Simulation summary

At the DFT-HSE06 level, orthorhombic Ag2CdSnS2Se2 (Fmm2) shows a volume of 26 Å³/atom.

At the OFR2 level, KSc2NbO6 (R3) shows a volume of 13 Å³/atom.

According to PET-OMat-S (machine-learned potential), trigonal Ti2C (dititanium carbide) (P-31m) has a volume of 13 Å³/atom.

According to PET-MAD-S 1.6 (machine-learned potential), orthorhombic LuSeF (Cmcm) has a volume of 20 Å³/atom.

According to HISS, cubic Cu-Sn-Bi compound CuSnBi (F-43m) (at a pressure of 3 GPa) has a volume of 23 Å³/atom.

According to SevenNet-0 (machine-learned potential), monoclinic thallium indium bismuth oxide (TlInBi2O8) (C2/m) has a volume of 17 Å³/atom.

According to DFT-PBEsol, monoclinic hafnium zirconium oxide (HfZr3O8) (P2/m) has a volume of 13 Å³/atom.

According to DFT (LDA), monoclinic Ca3NF3 (P21/m) has a volume of 14 Å³/atom.

According to DFT-r2SCAN, orthorhombic InAlPAs (Pmm2) has a volume of 24 Å³/atom.

At the DFT-PBEsol level, gamma-indium sulfide shows a volume of 23 Å³/atom. Experimentally, In2S3 (R-3c) has a volume of 21.83 Å³/atom (diffraction).

At the DFT-r2SCAN level, tetragonal W-Pd compound WPd3 (I4/mmm) (at a pressure of 2.5 GPa) shows a volume of 15 Å³/atom.

According to DFT-r2SCAN, tetragonal Al6PAs5 (P-4m2) (at a pressure of 4 GPa) has a volume of 21 Å³/atom.

According to DFT-HSE06, tetragonal YGaO2Te (P4mm) has a volume of 18 Å³/atom.

At the DFT-r2SCAN level, tetragonal aluminum silicide (Al4Si) (I4/m) shows a volume of 15 Å³/atom.

At the DFT-HSE06 level, hexagonal iron gallium silicide (Fe3GaSi2) (P6/mmm) (under biaxial strain of -0.8% in the (0001) plane) shows a volume of 14 Å³/atom.

At the r2SCAN+D3(BJ)-ATM level, monoclinic SbScSe2Te (Cm) shows a volume of 28 Å³/atom.